Calculated properties

DFT (r2SCAN) predicts that CrVN2 in P4/mmm, No. 123 has an E_f of -1.02 eV per atom. DFT-PBE predicts that NaLi3GeO4 in Ama2, No. 40 has an E_f of -1.90 eV per atom. r²SCAN+D4 predicts that As3PO2S4 in P-1, No. 2 has an E_f of -0.59 eV per atom. HSEsol predicts that CsMgBr3 in P63/mmc has an E_f of -1.83 eV per atom. r²SCAN+rVV10 gives KCuHg2I6 in C2, No. 5 an E_f of -0.53 eV per atom. DFT (r2SCAN) gives KNaCuAs in Pmmn, No. 59 an E_f of -0.42 eV per atom. DFT-PBE predicts that cubic perovskite RbCaH3 has an E_f of -0.38 eV per atom. Experiment gives NaHF2 (R-3m) a formation enthalpy of -920.1 kJ/mol (298.15 K, National Bureau of Standards evaluation of thermochemical data). hybrid DFT (HSE06) predicts that NaHF2 in R-3m, No. 166 has an E_f of -2.33 eV per atom. DFT (r2SCAN) predicts that BiCuMo2O8 in I-4, No. 82 has an E_f of -1.73 eV per atom. DFT-PBEsol gives Mn9Be5Si13 in I4mm, No. 107 an E_f of -0.47 eV per atom. DFT (r2SCAN) gives CuCoF6 in Pnn2, No. 34 an E_f of -1.89 eV per atom. When AgI (phase not stated) is measured, the formation enthalpy is -61.84 kJ/mol (298 K). r²SCAN+D4 predicts that AgI in R3m, No. 160 has an E_f of -0.19 eV per atom.